Calculated properties

compound	symmetry	case	theory	computed smallest direct gap [eV]	lab value
β-cristobalite SiO2	I-42d	at 4 GPa	mBJ	9.215	SiO2 (P42/mnm) at ambient pressure: optical gap = 8.75 eV (single crystal, 290 K, optical absorption threshold)
In₂AlP₃	I-4m2	-	HSE06@PBE	2.123	-
Ba2NH	R-3m	+1% biaxial strain in the (0001) plane	r2SCAN+rVV10	1.522	-
MgBe2N2	P-3m1	at 1.5 GPa	HSE06@PBE	6.611	-
zinc-blende BeS	F-43m	-	GGA-PBE	5.605	-
Al₃P₂As	P3m1	-	rSCAN	2.870	-
KMgAs	P4/nmm	-	DFT-LDA	1.311	-
LiBaAs	P63/mmc	-	GW (G0W0@PBE)	1.398	-
antifluorite Rb₂Te	Fm-3m	-	GW (G0W0@PBE)	3.626	-
HfSiC₂	R3m	-	SCAN	1.580	-
NaTlO₂	R-3m	-1% biaxial strain in the (0001) plane	PBE0@PBE	2.596	-
ordered Mg₀.₇₅Zn₀.₂₅O	Pm-3m	-	GW (G0W0@PBE)	5.497	-
wurtzite ZnO	P6₃mc	-	GW (G0W0@LDA)	2.236	band gap = 3.4 eV
AlBP2	P-4m2	at 15 GPa	PBE+D3(BJ)	0.445	-
ordered In₀.₂₅Al₀.₇₅Sb	P-43m	-	GGA-PBEsol	0.913	-
hexagonal GaN	-	-	GW (G0W0@PBEsol)	3.156	band gap = 3.44 eV (2H, direct)
SrAlSiH	P3m1	-	GGA-PBE	1.383	-
BeZnS₂	P3m1	+2% uniaxial strain along [0001]	GW (G0W0@PBE)	4.371	-
zinc-blende Si₀.₅Ge₀.₅	-	-	GGA-PBE	1.284	-
brucite MgH2O2	P-3m1	-	HSE06@PBE	6.370	-
zinc-blende InP	F-43m	+1.5% biaxial strain in the (111) plane, other dimensions held	HSE06@PBE	1.071	unstrained InP (zincblende, F-43m): band gap = 1.41 eV (0 K)
GeSiC2	P-6m2	-2% uniaxial strain along [1-100]	DFT-LDA	1.439	-
ordered In₀.₅Al₀.₅P	P-4m2	on the lattice of GaAlP2	DFT-LDA	1.692	In0.5Al0.5P (alloy, F-43m): smallest direct gap = 2.69 eV (film, 5 K)
anatase HfO₂	-	-	HSE	6.392	HfO2 (monoclinic, P21/c): smallest direct gap = 5.61 eV (powder, 300 K, diffuse reflectance)